Computed values

Within DFT-PBE, L12 Pt3Ga (space group Pm-3m) is found to have a ΔE$_{f}$ of -0.4 eV per atom. In experiments on Pt3Ga (Pm-3m), the formation enthalpy is -165 kJ/mol (powder, direct synthesis calorimetry at 1373 K).